Formula & Symmetry & Theory & Remark & V/N [Å³/atom] & measured \\
\hline
UBi2O6 & P-3m1 & MACE-MPA-0 (machine-learned potential) & - & 14 & - \\
MgSnBr6 & R-3 & DFT-PBEsol & doubtful: it relaxed to a cell whose proportions differ from the given one's by over 8% & 28 & - \\
tetragonal SnGeO$_{4}$ & I4$_{1}$md & DFT-PBEsol & - & 11 & - \\
Ru4NiAl2Ge3 & Cm & hybrid DFT (HSE06) & - & 13 & - \\
tetragonal SrPdZnGe$_{2}$ (strontium palladium zinc germanide) & I-4m2 & r2SCAN+SOC & - & 20 & - \\
orthorhombic Hf$_{2}$TiWCrN$_{5}$ & Imm2 & SevenNet-0 (machine-learned potential) & - & 10 & - \\
ScGaAl8N10 & Cm & hybrid DFT (HSE06) & - & 11 & - \\
monoclinic Cd$_{2}$ZnS$_{3}$ (cadmium zinc sulfide) & Cc & PET-OMat-S (machine-learned potential) & - & 24 & - \\
orthorhombic Au$_{2}$CaGeS$_{4}$ & I222 & DFT-PBEsol & - & 23 & - \\
rhombohedral TaNb$_{7}$O$_{12}$ (tantalum niobium oxide) & R3 & SevenNet-l3i5+D3(BJ) (machine-learned potential) & - & 14 & - \\
Co2Al3 & R-3m & EAM (force field) & doubtful: it relaxed to a cell whose proportions differ from the given one's by over 8% & 14 & - \\
cubic Cs$_{2}$BiF$_{6}$ (cesium bismuth fluoride) & Fm-3m & SevenNet-0 (machine-learned potential) & - & 25 & - \\
cubic Mn$_{3}$Ge (manganese germanide) & Fm-3m & r2SCAN+rVV10 & doubtful: the cells may be in different spin or electronic states, so their differences needn't come from the stated change & 14 & - \\
Cu2CdSiS4 & I-42m & PET-MAD-S 1.6 (machine-learned potential) & - & 19 & Cu2CdSiS4 (Pmn21): volume 19.24 Å³/atom (diffraction) \\
monoclinic Zr$_{6}$B$_{3}$N$_{2}$ & C2/m & DFT-PBEsol & - & 14 & - \\
tetragonal Pd$_{2}$TiSiGe & I4mm & DFT-PBEsol & - & 16 & - \\
rhombohedral intermetallic La$_{3}$YZn$_{3}$Ga & R3m & PET-OMat-S (machine-learned potential) & - & 26 & - \\
hexagonal intermetallic TiTaAl & P6$_{3}$/mmc & DFT (r2SCAN) & - & 17 & - \\
tetragonal intermetallic TiCo & P4/mmm & DFT (r2SCAN) & - & 13 & - \\
tetragonal intermetallic Ca$_{4}$Mg$_{5}$Sc & P4/mmm & DFT (r2SCAN) & - & 30 & - \\
monoclinic Mg$_{2}$C$_{3}$ (magnesium carbide) & C2/m & hybrid DFT (HSE06) & - & 11 & - \\
monoclinic AlTaO$_{4}$ (aluminum tantalum oxide) & P2/c & DFT-PBEsol & - & 10 & AlTaO4 (C2/m): volume 11.73 Å³/atom (diffraction) \\
hexagonal intermetallic AuIn & P6$_{3}$/mmc & HSEsol & - & 22 & - \\
RhAg6Au2 & Immm & DFT (r2SCAN) & - & 17 & - \\
trigonal SnInAg$_{3}$AuNi$_{6}$ & P3m1 & PET-OMat-S (machine-learned potential) & - & 16 & - \\
CsCaSbCl6 & P312 & DFT-PBEsol & - & 36 & - \\
ZrTi2WC4 & C2/m & BEEF-vdW & - & 11 & - \\
monoclinic Ag$_{4}$AlIn$_{3}$Se$_{8}$ (silver aluminum indium selenide) & C2 & DFT (r2SCAN) & - & 27 & - \\
BaInGa2Ge & C2 & DFT-PBEsol & - & 24 & - \\
tetragonal RbNa$_{2}$ReO$_{4}$ (rubidium sodium rhenium oxide) & I-4 & MACE-MPA-0 (machine-learned potential) & - & 17 & - \\
MgNi4Ag4 & I4/mmm & DFT (r2SCAN) & - & 14 & - \\
monoclinic Ga$_{3}$Al$_{2}$P$_{4}$As & Cm & DFT (r2SCAN) & - & 21 & - \\